First-principles data

Crystal & Symmetry & System & Theory & Remark & Result & observed \\
\hline
fluorite-type CoSi2 & Fm-3m & (111) surface, 9.2 Å film & PBE & - & D(E) averaged from about 0.2 eV below to about 0.2 eV above E$_{F}$ 0.694 states/eV per atom & - \\
ZrSnSe$_{4}$ & P2/m & freestanding sheet, 1L & LDA & - & D(E) averaged from about 0.2 eV below to about 0.2 eV above E$_{F}$ 0.216 states/eV per atom & - \\
CoCuGaAs & Pmn21 & (010) surface, 5.8 Å film & RPBE & - & D(E) averaged from about 0.2 eV below to about 0.2 eV above E$_{F}$ 0.751 states/eV per atom & - \\
FeB-type titanium monosilicide (001) surface & - & thickness t = 5.0 Å & r2SCAN & - & D(E) averaged from about 0.2 eV below to about 0.2 eV above E$_{F}$ 1.108 states/eV per atom & - \\
ThCr2Si2-type BaRu$_{2}$As$_{2}$ (101) surface & I4/mmm & thickness t = 7.9 Å & r2SCAN & - & D(E) averaged from about 0.2 eV below to about 0.2 eV above E$_{F}$ 0.812 states/eV per atom & - \\
RuNiAl2 & - & (110) film, about 10 Å thick, with Ge for the outermost Al & LDA & - & D(E) averaged from about 0.2 eV below to about 0.2 eV above E$_{F}$ 0.351 states/eV per atom & - \\
beta-FeB & Pnma & - & PBEsol & - & D(E) averaged from about 0.2 eV below to about 0.2 eV above E$_{F}$ 0.790 states/eV per atom; electron spin polarization in an energy window around E$_{F}$ -70.65 %; maximum site-projected spin moment 1.206 μB & ordered moment 1.1 μB (for Fe, 4 K, magnetisation) \\
bcc iron & Im$\bar{3}$m & - & PBE & - & D(E) averaged from about 0.2 eV below to about 0.2 eV above E$_{F}$ 0.896 states/eV per atom; average Fermi velocity 4.159 10⁵ m/s; electron spin polarization in an energy window around E$_{F}$ 48.76 %; maximum site-projected spin moment 2.155 μB & ordered moment 2.2 μB (bcc, for Fe, 0 K, neutron diffraction) \\
indium antimonide (010) surface & Pmmn & thickness t = 9.1 Å & r²SCAN+D3(BJ) & - & D(E) averaged from about 0.2 eV below to about 0.2 eV above E$_{F}$ 0.678 states/eV per atom & - \\
Al$_{2}$CS (11$\bar{2}$0) surface & R$\bar{3}$m & thickness t = 4.8 Å & PBE & - & D(E) averaged from about 0.2 eV below to about 0.2 eV above E$_{F}$ 0.257 states/eV per atom & - \\
Co$_{2}$NiSi$_{6}$ (11$\bar{2}$0) surface & P$\bar{3}$m1 & thickness t = 7.6 Å & PBE & - & D(E) averaged from about 0.2 eV below to about 0.2 eV above E$_{F}$ 0.554 states/eV per atom & - \\
Mn3Sn & - & (0001) film, about 8 Å thick, with Ti for the outermost Mn & PBE & - & D(E) averaged from about 0.2 eV below to about 0.2 eV above E$_{F}$ 0.885 states/eV per atom; electron spin polarization in an energy window around E$_{F}$ -9.84 %; maximum site-projected spin moment 1.823 μB & - \\
Si$_{5}$CGe$_{4}$ (11$\bar{2}$0) surface & R3m & thickness t = 5.6 Å & PBEsol & - & D(E) averaged from about 0.2 eV below to about 0.2 eV above E$_{F}$ 0.318 states/eV per atom & - \\
ReRu (10$\bar{1}$0) surface & R$\bar{3}$m & thickness t = 4.7 Å & vdW-DF-C09 & - & D(E) averaged from about 0.2 eV below to about 0.2 eV above E$_{F}$ 0.860 states/eV per atom & - \\
FeNiB$_{2}$ (010) surface & Amm2 & thickness t = 5.6 Å & LDA & - & D(E) averaged from about 0.2 eV below to about 0.2 eV above E$_{F}$ 0.590 states/eV per atom; electron spin polarization in an energy window around E$_{F}$ -25.94 %; maximum site-projected spin moment 1.434 μB & - \\
niobium diselenide & P6$_{3}$/mmc & freestanding sheet, 4 monolayers & LDA & - & D(E) averaged from about 0.2 eV below to about 0.2 eV above E$_{F}$ 0.875 states/eV per atom & - \\
rock-salt zirconium nitride (110) surface & - & thickness t = 8.1 Å & PBEsol & - & D(E) averaged from about 0.2 eV below to about 0.2 eV above E$_{F}$ 0.516 states/eV per atom & - \\
SnSi$_{2}$CGe$_{2}$ (100) surface & Imm2 & thickness t = 7.5 Å & PBEsol & doubtful & D(E) averaged from about 0.2 eV below to about 0.2 eV above E$_{F}$ 0.225 states/eV per atom & - \\
BaSrMg2 & - & (010) film, about 8 Å thick (on the ordered crystal's own axes), with La for the outermost Ba & PBE & - & D(E) averaged from about 0.2 eV below to about 0.2 eV above E$_{F}$ 1.139 states/eV per atom & - \\
ZrNiSi$_{2}$ (100) surface & Pmn2$_{1}$ & thickness t = 5.8 Å & LDA & - & D(E) averaged from about 0.2 eV below to about 0.2 eV above E$_{F}$ 0.642 states/eV per atom & - \\
AuAg3 & Pmmn & (001) surface, 10.0 Å film & PBEsol & doubtful: the k-mesh, or the interpolation on it, may be too coarse & D(E) averaged from about 0.2 eV below to about 0.2 eV above E$_{F}$ 0.268 states/eV per atom & - \\
Pt$_{3}$Au (111) surface & Pm$\bar{3}$m & thickness t = 11.6 Å & PBEsol & doubtful & D(E) averaged from about 0.2 eV below to about 0.2 eV above E$_{F}$ 1.099 states/eV per atom & - \\
WPt (001) surface & Pmma & thickness t = 5.0 Å & r2SCAN & - & D(E) averaged from about 0.2 eV below to about 0.2 eV above E$_{F}$ 0.694 states/eV per atom & - \\
Sr$_{2}$Pt$_{2}$Cd (100) surface & Immm & thickness t = 6.8 Å & LDA & - & D(E) averaged from about 0.2 eV below to about 0.2 eV above E$_{F}$ 0.367 states/eV per atom & - \\